Simulation summary

With r2SCAN meta-GGA, we obtain for ordered Al0.25Ga0.75P0.25As0.5Sb0.25 (P1) a calculated band gap of 1.05 eV. Calculations on Sr3La3P3TeSe2 (Cm) with MS2 yield a calculated band gap of 1.24 eV. Calculations on Ta5Pt (C2/m) ((100) plane strained biaxially by -0.75%) with HSE06 hybrid DFT yield a calculated band gap of 0.00 eV. With LDA+U, we obtain for Cu2B2STe2Se (C2) a calculated band gap of 1.02 eV. Calculations on MgLa2Y (P4mm) (-0.8% biaxial strain in the (001) plane) with DFT-LDA yield a calculated band gap of 0.00 eV. Calculations on Rb2ZnO2 (Ibam) (with the lattice vectors of K2ZnO2) with HSE06 hybrid DFT yield a calculated band gap of 4.18 eV. As measured, GaAs (F-43m) has a band gap of 1.43 eV (sphalerite, at Γ). With DSH, we obtain for zinc-blende GaAs a calculated band gap of 1.58 eV. With HSE06 hybrid DFT, we obtain for AgTlTe (Cmcm) a calculated band gap of 0.80 eV. With r2SCAN meta-GGA, we obtain for CsSnFBr2 (P2_1/m) (at 6 gigapascals) a calculated band gap of 3.27 eV. With DFT-LDA, we obtain for ordered AuBr0.5I0.5 (P-42_1m) a calculated band gap of 1.15 eV. As measured, SrZnO2 (Pnma) has a band gap of 3.95 eV (nanostructure, optical absorption edge). With AM05, we obtain for SrZnO2 (P3_121) a calculated band gap of 2.33 eV. With HSE06 hybrid DFT, we obtain for ScInGaN3 (P3m1) (+0.75% strain applied along the [0001] axis) a calculated band gap of 2.76 eV. With HSE12s, we obtain for Al2BPAs2 (P3m1) ((0001) plane strained biaxially by -0.5%) a calculated band gap of 1.13 eV. With HSE06 hybrid DFT, we obtain for Cd2OS (P3m1) (at 1 gigapascals) a calculated band gap of 0.58 eV. Calculations on palmierite-type Ba3P2O8 (+4.5% [1-100]/[11-20] shear strain) with HSE06 hybrid DFT yield a calculated band gap of 7.02 eV. With r2SCANh, we obtain for HfSHBr (R3m) a calculated band gap of 3.11 eV. With r2SCAN meta-GGA, we obtain for Ag2GaAlS4 (I-4) a calculated band gap of 2.04 eV. Experimentally, SrCuSF (P4/nmm) has a band gap of 3.1 eV. Calculations on SrCuSF (P4/nmm) with r2SCAN meta-GGA yield a calculated band gap of 2.06 eV. Calculations on ordered PtS0.75Se1.25 (P3m1) ((0001) plane strained biaxially by +3%) with HSE06+D3(BJ) yield a calculated band gap of 0.00 eV. With DD-r2SCANH+SOC, we obtain for CuCdAlS3 (Cm) a calculated band gap of 2.26 eV. When unstrained HfO2 (phase not stated) is measured, the band gap is 5.6 eV. Calculations on HfO2 (Pca21) (+1% uniaxial strain along [100]) with r2SCAN meta-GGA yield a calculated band gap of 4.96 eV. With HSE06 hybrid DFT, we obtain for K2TiH6 (P-62m) a calculated band gap of 4.12 eV. Calculations on ordered Zr0.75Hf0.25N (Pmm2) with mBEEF yield a calculated band gap of 0.00 eV. Calculations on LiThNSe (R-3m) (+6.75% [11-20]/[1-100] shear strain) with HSE06 hybrid DFT yield a calculated band gap of 2.73 eV.